At the GGA-PBE level, MgZn4O5 [Cm] (+2% biaxial strain in the (100) plane, other dimensions held) shows a theoretical energy band gap of 0.99 eV. Experiment gives Mg0.2Zn0.8O (wurtzite, P63mc) a band gap of 3.58 eV (film, 300 K, UV-Vis transmittance and reflectance).